First-principles data

Fe₅B₂Si (space group I4/mcm, #140), -2.4% biaxial strain in (001), no Poisson relaxation by DFT-LDA -> magnetic moment 0.94 μB per atom; vs measured: unstrained Fe5B2Si (tetragonal Cr5B3 type, I4/mcm): saturation moment per atom = 1.133 μB (ceramic, 5 K, SQUID magnetometry)
AlP (space group P-6m2) by DFT (r2SCAN) -> formation energy -0.14 eV per atom; vs measured: AlP (zinc blende, F-43m): formation enthalpy = -167 kJ/mol (298 K)
GeBiSbTe₄ (space group R3m, #160), +1% (0001) biaxial strain by MACE-MPA-0 (machine-learned potential) -> energy relative to the unstrained cell 0.811 meV/atom, mean in-plane stress, positive in tension 0.409 GPa
Ba₂TaSnO₆ (space group P4/mmm, #123), +3.6% biaxial strain in (001), no Poisson relaxation by WC -> calculated band gap 0.00 eV
Ru₇Co (space group P4/mmm, #123), -0.8% strain applied along the [001] axis by GFN1-xTB (tight binding) -> energy relative to the unstrained cell 0.615 meV/atom, uniaxial stress, positive in tension -2.195 GPa
Mg₂HgS₂Se (space group P3m1, #156) by DFT-LDA -> volume 23.8 Å³ per atom
4H-SiC, at 8 gigapascals by DFT (PBEsol) -> lattice constant a 3.045 Å, lattice constant c 9.967 Å, density 3.327 g/cm³, mean distance to the nearest neighbour 1.865 Å, shortest distance from Si to its first shell of neighbours 1.863 Å, longest distance from Si to its first shell of neighbours 1.874 Å; vs measured: SiC (4-layer polytype, P63mc) at ambient pressure: density = 3.2 g/cm³ (ceramic, sintered, mixed 4H/6H, powder with 1.69 wt% O); SiC (4H, P63mc) at ambient pressure: a = 3.08 Å (may contain about 1 at% Al, X-ray diffraction)
Ba₂InTaO₆ (space group P4/mmm, #123), -1.5% biaxial strain in (110), no Poisson relaxation by PET-OMat-S (machine-learned potential) -> energy relative to the unstrained cell 6.709 meV/atom, mean in-plane stress, positive in tension -4.998 GPa
FeB-type YNi by DFT (PBEsol) -> volume 19.3 Å³ per atom; vs measured: volume = 20.34 Å³/atom (diffraction)
TaOTe (space group Pmn2₁, #31), with the lattice vectors of TaOSe by DFT (r2SCAN) -> density of states within about 0.2 eV of the Fermi level 0.539 states/eV per atom
NiCo₂PtAl₂ (space group P4̄m2, #115) by SevenNet-0 (machine-learned potential) (remark: doubtful: it relaxed to a cell whose proportions differ from the given one's by over 8%; without LO-TO splitting) -> highest zone-center phonon 390 cm⁻¹
TaNbMo2Se8, sheet, -0.75% uniaxial strain in its plane, at right angles to a shortest lattice vector by DFT (PBE) -> work function 5.44 eV
Mo6C5 (space group C2/m), +1.6% biaxial strain in the (001) plane, other dimensions held by LAK -> calculated band gap 0.00 eV
hexagonal close-packed Pd by DFT (PBEsol) -> lowest optical phonon at the zone centre (negative if imaginary) 72.52 cm⁻¹
MnFeAs (space group P-62m), +1.5% biaxial strain in the (10-10) plane by DFT (PBE) -> magnetic moment 1.48 μB per atom
Zn₂Cd₄SeTe₅ (space group Pmm2, #25), +1.6% (010) biaxial strain by DFT (PBEsol) -> hole mass (harmonic mean over directions) 0.133 m_e, energy relative to the unstrained cell 3.494 meV/atom, mean in-plane stress, positive in tension 1.226 GPa
Zr5CN4 (space group R-3m) by DFT-LDA -> density 7.362 g/cm³, mean distance to the nearest neighbour 2.270 Å, lattice constant a 3.226 Å, lattice constant c 39.36 Å, mean distance from the Zr site to its 6 nearest neighbours 2.278 Å
C₅SiN₈ (space group I4̄, #82) by HSE06@PBE -> calculated band gap 4.24 eV
AgMgAuSn (space group F4̄3m, #216), at 3 gigapascals by rev-vdW-DF2 -> density of states within about 0.2 eV of the Fermi level 0.309 states/eV per atom, mean Fermi velocity 8.926 10⁵ m/s
SnSiS4 (space group C2) by RPBE -> electron effective mass 0.78 electron masses
Ti₄Se₅Te₃ (space group Pm, #6) by PBE+D3(BJ) -> volume 23.1 Å³ per atom
Pb2RuNbO6 (space group P4/mmm), on the lattice of Ba2RuNbO6 by DFT (PBE) -> mean distance to the nearest neighbour 2.166 Å, mean distance from the Pb site to its 12 nearest neighbours 2.893 Å
wurtzite ZnS (space group P6₃mc, #186) by GLLB-SC -> calculated smallest direct gap 3.825 eV; vs measured: band gap = 3.91 eV (2H, 2 K, gap at Gamma)
LiCoPtO4 (space group Imma) by PBE+U -> volume 10.6 Å³ per atom